Computed values

## aluminum indium nitride AlInN2 (Cm), under biaxial strain of -0.75% in the (001) plane
r²SCAN results
lowest optical phonon frequency at Γ (imaginary shown as negative): 95.28 cm^-1
mean high-frequency relative permittivity: 5.540
mean long-wavelength refractive index: 2.354

## ScGaAlN3 (Imm2), -1% biaxial strain in the (001) plane
PET-MAD-S 1.6+D3(BJ) (machine-learned potential) results
V/N: 9 Å^3/atom

## yttrium aluminum nitride YAlN2 (P3m1)
PBE0 results
computed smallest direct gap: 4.298 eV

## ilmenite cadmium titanate (R-3), under biaxial strain of -1% in the (0001) plane
MACE-MPA-0 (machine-learned potential) results
V/N: 12 Å^3/atom
experiment: unstrained CdTiO3 (R-3): volume 11.85 Å³/atom (diffraction)